First-principles data

| crystal | space group | case | theory | remark | result | measured |
|---|---|---|---|---|---|---|
| Ni3CoSi8 | P4/mmm | - | GFN1-xTB (tight binding) | - | average volume per atom 15 A^3/atom | - |
| GaIn3Se4 | P3m1 | +1% equibiaxial strain in (0001) | PBEsol+D3(BJ) | doubtful: the gap is so narrow that the bands may be crossed or inverted | theoretical direct gap Eg,dir 0.086 eV | - |
| TiSiO4 | F-43m | - | GW (G0W0 from PBEsol) | - | theoretical direct gap Eg,dir 7.263 eV | - |
| PbTiCSn | Pmm2 | - | r2SCAN meta-GGA | - | D(E) averaged from about 0.2 eV below to about 0.2 eV above EF 0.554 states/eV per atom | - |
| NbTa5C3 | Cm | -3% equibiaxial strain in (100) | r2SCAN meta-GGA | - | lattice parameter along the a axis 16.54 Å; b-axis length 3.022 Å; cell length c 4.798 Å; density 14.31 g cm⁻³; nearest-neighbor distance averaged over all atoms 2.152 Å; shortest center-to-vertex distance in the C coordination polyhedron 2.147 Å | - |
| Mg2ZnO3 | P-3m1 | - | DFT (PBEsol) | - | lattice parameter along the a axis 2.997 Å; cell length c 7.308 Å; density 4.733 g cm⁻³; nearest-neighbor distance averaged over all atoms 2.106 Å; shortest center-to-vertex distance in the Zn coordination polyhedron 2.138 Å; d_max from Zn to its first coordination shell 2.138 Å | - |
| Al2ZnP2I2 | R3m | 2 GPa | rVV10 | - | lattice parameter along the a axis 3.911 Å; cell length c 82.01 Å; density 3.990 g cm⁻³; nearest-neighbor distance averaged over all atoms 2.540 Å; shortest center-to-vertex distance in the Al coordination polyhedron 2.327 Å; d_max from Al to its first coordination shell 2.954 Å | - |
| Mg3CdO4 | P3m1 | - | MACE-MPA-0 (machine-learned potential) | - | formation energy from the elements -2.3 eV atom⁻¹ | - |
| Al5Ta3 | Pmmm | -2% equibiaxial strain in (001) | DFT (PBE) | - | average volume per atom 16 A^3/atom | - |
| Fe2Cd4Se3Te3 | Pm | - | SevenNet-l3i5 (machine-learned potential) | - | G_VRH 12.20 GPa; VRH Young's modulus 33.49 GPa | - |
| TaHfCo4Ge4 | Cmmm | - | DFT (PBEsol) | - | formation energy from the elements -0.3 eV atom⁻¹ | - |
| LiInHf2O6 | R3 | -1% uniaxial strain along [0001] | PBE0@PBE | - | theoretical band gap Eg 6.5 eV | - |
| BaCaC2O6 | R-3m | - | DFT (PBEsol) | - | average electron effective mass 0.76 m0 | - |
| Ni2GeSi | Pmc2_1 | (001) biaxial strain, ε∥ = +3%, ε⊥ = 0 | DFT-LDA | - | theoretical band gap Eg 0.0 eV | - |
| ZnMnO2 | Cm | - | DFT (PBE) | - | average volume per atom 13 A^3/atom | - |
| InCo3N | Pm-3m | - | DFT (PBE) | - | magnetization M 0.6 μ_B/atom | - |
| HgCsAs3O6 | R3 | - | MACE-MPA-0 (machine-learned potential) | - | average volume per atom 22 A^3/atom | - |
| pseudobrookite Ti2MgO5 | - | -1% equibiaxial strain in (100) | r2SCAN meta-GGA | - | lattice parameter along the a axis 3.769 Å; b-axis length 9.631 Å; cell length c 9.903 Å; density 3.696 g cm⁻³; nearest-neighbor distance averaged over all atoms 1.887 Å; shortest center-to-vertex distance in the O coordination polyhedron 1.807 Å | Ti2MgO5 (Cmcm): a = 3.745, b = 9.728, c = 9.99 Å (diffraction, on the paper's own axes); unstrained Ti2MgO5 (Cmcm): density 3.58 g/cm³ |
| AlGaIn2O6 | Cm | under +6.75% shear between [001] and [010] | HSE06@PBE | - | theoretical direct gap Eg,dir 3.477 eV | - |
| Li4PCl | R-3m | - | LDA (VWN) | - | theoretical band gap Eg 0.5 eV | - |
| In4AsN3 | P-43m | - | MACE-MPA-0 (machine-learned potential) | - | average volume per atom 19 A^3/atom | - |
| Mg3Na2P2S | P4/mmm | -0.8% biaxial strain in the (001) plane | DFT (PBEsol) | without LO-TO splitting | highest Γ-point phonon frequency 395 1/cm | - |
| Zr3PbBa2O9 | P4/mmm | 5 GPa | LAK | doubtful | hole effective mass (harmonic mean over directions) 1.623 m0 | - |
| CsO | Immm | uniaxial [001] strain of +1% | DFT (PBEsol) | - | lattice parameter along the a axis 4.275 Å; b-axis length 6.348 Å; cell length c 7.522 Å; density 4.845 g cm⁻³; nearest-neighbor distance averaged over all atoms 2.206 Å; shortest center-to-vertex distance in the Cs coordination polyhedron 2.919 Å | CsO (Immm): a = 4.322 Å (experimental cell quoted beside DFT, on the paper's own axes); unstrained CsO (Immm): density 4.74 g/cm³ (powder, X-ray density) |